Simulation summary

* C15 Ni2La, -3% biaxial strain in the (001) plane: GGA-PBEsol mean atomic volume 15.4 Å³ per atom; vs lab value: unstrained Ni2La (Fd-3m): volume 15.86 Å³/atom (diffraction)
* cubic ordered Hf0.5Zr0.5 (#221): GGA-PBE mean atomic volume 22.7 Å³ per atom